Calculated properties

LDA gives Ti4P2IBr (P-6m2, #187) (2/2 SL) a computed bandgap energy of 0.00 eV.
PBE gives γ-MoNi3 (remark: doubtful: it includes the strain energy of another functional's geometry) a formation enthalpy of -0.09 eV atom⁻¹.
PW91 predicts that Co2Pd2GeSi3 (Pm) has a DOS near EF (about ±0.4 eV) of 0.311 states/eV per atom.
PBE+D4 predicts that a sheet of indium selenide (InSe) (parallel-stacked bilayer with Se in the hollow position) has a CBM depth below vacuum of 4.61 eV.
vdW-DF-C09 predicts that lithium bismuth sulfide (LiBiS2) (P4/mmm, #123) has a formation enthalpy of -0.87 eV atom⁻¹.
LDA gives a sheet of ZrSSe (two layers, turned 180°, Se over Zr) an adhesion energy between the two layers of 0.180 J m⁻².
PBE predicts that Pb3CdSe2S2 (R-3m) (4 + 4 superlattice) has an average volume per atom of 27.2 Å³ per atom.
TPSS gives RhPt intermetallic (P4/mmm, #123) (1/1 SL) a DOS near EF (about ±0.4 eV) of 1.607 states/eV per atom, a polarization-averaged intraband plasma energy of 8.952 eV, an ab-plane unscreened plasma frequency of 8.845 eV, a Drude plasma frequency for light polarized along c of 9.163 eV, a ρ0λ averaged over transport directions of 3.313 10⁻¹⁶ Ω m² and a resistivity–mean free path product in the basal plane of 3.370 10⁻¹⁶ Ω m².
PBEsol predicts that Fe3Ni intermetallic (P4/mmm, #123) has a unit cell dimension a of 3.904 Å, a lattice parameter c of 2.904 Å, a ρ of 8.491 g/cm^3, an average nearest-neighbor distance ⟨dNN⟩ of 2.432 Å and an average distance d_avg from Ni to the 8 nearest atoms of 2.432 Å.
PBEsol predicts that Pb4TeSSe2 (P2_1/m, #11) (2/2 SL) has a formation enthalpy of -0.49 eV atom⁻¹.
PET-MAD-S 1.6 (machine-learned potential) gives InGaSbBi (R3m, #160) (1/1 SL) an average volume per atom of 33.7 Å³ per atom.
rev-vdW-DF2 predicts that a sheet of lead selenide (PbSe) (180°-twisted bilayer, Pb-on-Pb stacking) (remark: doubtful) has an ionization potential of 6.21 eV.
rev-vdW-DF2 predicts that Ge4SSe3 (Pm) has a unit cell dimension a of 4.371 Å, a unit-cell parameter b of 3.840 Å, a lattice parameter c of 10.88 Å, a ρ of 5.087 g/cm^3, an average nearest-neighbor distance ⟨dNN⟩ of 2.543 Å and a β (conventional cell) of 90.33 deg.
r2SCAN+rVV10 gives hafnium titanium carbide (HfTiC2) (P4/mmm, #123) (remark: doubtful: it includes the strain energy of another functional's geometry) a formation enthalpy of -1.05 eV atom⁻¹.
GLLB-SC predicts that cubic SrTiO3 (Pm-3m, #221) (remark: doubtful) has a hole eff. mass (directional harmonic avg.) of 1.669 m_e.
PBE predicts that SiGeN2O (Cm, #8) (1/1 SL) has an electron effective mass of 0.47 m_e.
PBE predicts that lanthanum silver oxide (LaAgO2) (R-3m, #166) has a computed bandgap energy of 2.96 eV.
SevenNet-0 (machine-learned potential) gives ZrSnSi4C2Ge4 (Pmm2, #25) (2/2 SL) an average volume per atom of 19.1 Å³ per atom.
EAM (force field) gives FeCoPdNi intermetallic (R3m, #160) a Voigt–Reuss–Hill shear modulus of 51.35 GPa, a Young's modulus (Voigt–Reuss–Hill average) of 138.6 GPa, a second-order elastic constant C11 of 247.7 GPa, a second-order elastic constant C12 of 118.7 GPa, a second-order elastic constant C13 of 95.83 GPa and a second-order elastic constant C33 of 265.6 GPa.
PET-OMat-S (machine-learned potential) predicts that Pd3CoS2Te2 (P3m1, #156) has an ω_max(Γ) of the simulation cell of 200.5 cm^-1.
PBEsol predicts that Mg3AsP (P3m1, #156) (1/1 SL) has a polycrystalline transverse sound velocity of 3.009 km/s and a ΘD (elastic) of 368.3 K.
PBE+D3(BJ) gives a sheet of tin sulfide (SnS2) an ionization potential of 6.76 eV.
PET-OMat-S (machine-learned potential) predicts that Pd2GeSi (Pmn2_1, #31) has a bulk modulus K of 134 GPa.
r2SCAN gives double perovskite Ba2MnWO6 a max. atomic spin moment ms of 4.188 μ_B. When it is measured, the ordered moment is 4.5 μB (for Mn, give or take 0.1, at 2 K, by neutron diffraction, on a powder).
PBEsol predicts that Li4In2SbAs (Pmma, #51) (2/2 SL) has an average volume per atom of 18.6 Å³ per atom.
PBE+D3(BJ) predicts that a sheet of tantalum sulfide (TaS2) (two monolayers in the same orientation, sulfur above tantalum) has a WF of 5.94 eV.
PBE+D3(BJ) gives a sheet of niobium sulfide (NbS2) (two monolayers in the same orientation, sulfur above sulfur) a DOS near EF (about ±0.2 eV) of 0.837 states/eV per atom and an adhesion energy between the two layers of 0.384 J m⁻².
BLYP predicts that FeCoPtNi intermetallic (Pmmm, #47) has an average volume per atom of 13.1 Å³ per atom.
LDA (VWN) predicts that a sheet of HfSTe (two layers, parallel, S over Hf) has a DOS near EF (about ±0.2 eV) of 0.337 states/eV per atom.
PBEsol gives InGaAl2As3Sb (P2_1, #4) (2/2 SL) an electron effective mass of 0.05 m_e.
HSEsol predicts that a sheet of GeScSbSe4 (180°-twisted bilayer, Se-on-Se stacking) (remark: doubtful: the gap is so narrow that the bands may be crossed or inverted) has a computed bandgap energy of 0.10 eV.
r2SCAN+D3(BJ) predicts that a sheet of GaSe (two layers, turned 180°, Se over a hollow) has a CBM depth below vacuum of 3.66 eV.